ZnGeSi2N4 (I-4), at 1.5 GPa
functional: PBEsol
volume: 11.1 Å³ per atom

wurtzite magnesium sulphide
functional: PBEsol
volume: 22.5 Å³ per atom
experimental value: MgS (Fm-3m): volume 17.61 Å³/atom (diffraction)